rhombohedral sodium trichloride (R-3m), +1% uniaxial strain along [1-100], other dimensions held / LDA / calculated E_g: 2.08 eV
monoclinic magnesium tungstate, -1% uniaxial strain along [010] / r²SCAN / volume per atom: 10.9 Å³/atom [observed: unstrained MgWO4 (P2/c): volume 10.98 Å³/atom (diffraction)]
triclinic Ni8PdAuSn2 (P-1), at 7.5 GPa / SOGGA / calculated E_g: 0.00 eV
trigonal TaW3S5Te3 (P3m1) / SCAN+rVV10 / calculated E_g: 0.00 eV
monoclinic K2TeBr4I2 (C2/m), -3% biaxial strain in the (010) plane / HSE / volume per atom: 38.1 Å³/atom
tetragonal BaRhIrSi2 (I-4m2) / PBEsol+DMFT / calculated E_g: 0.00 eV
monoclinic Co2NiCu2 (C2/m), -2% uniaxial strain along [010] / EAM (force field) / energy relative to the unstrained structure: 2.964 meV/atom / uniaxial normal stress (compression negative): -4.354 GPa
monoclinic MnPdNi (C2/m) / GGA-PBEsol / volume per atom: 12.8 Å³/atom
orthorhombic Sc3YGaN5 (Imm2) / HSE / calculated E_g: 1.49 eV
tetragonal Be2Cd3SSe4 (I-4m2) / PET-MAD-S 1.6 (machine-learned potential) (remark: without LO-TO splitting) / ω_max(Γ): 515 1/cm
rhombohedral Hf2MnCo3 (R-3m) / GGA-PBEsol / density of states within about 0.2 eV of the Fermi energy: 1.137 states/eV per atom / electron spin polarization in an energy window around E_F: 8.10 % / isotropic shear modulus μ (Hill approximation): 92.85 GPa / modulus of elasticity (Hill average): 240.6 GPa / C11: 330.0 GPa / C12: 107.1 GPa
hexagonal TlSb2 (P6/mmm), on the lattice of TlBi2 / PBEsol+SOC (remark: doubtful) / average Fermi velocity: 8.867 10⁵ m/s